tetragonal CrN (chromium nitride) (I41md) / r2SCAN / fractional change in magnetic moment per fractional change in volume 4.66 / K 223 GPa; vs experiment: CrN (Pnma): bulk modulus = 243 GPa (zero-pressure modulus from compression)
cubic intermetallic BaFeGa3 (Pm-3m) / r2SCAN / fractional change in magnetic moment per fractional change in volume 1.90 / K 61.8 GPa
tetragonal intermetallic Hf3CuZn2 (P4/mmm) / r2SCAN / fractional change in magnetic moment per fractional change in volume 4.99 / K 126 GPa
monoclinic MnTi2Se2S2 (C2/m) / r2SCAN / fractional change in magnetic moment per fractional change in volume 0.63 / K 62.8 GPa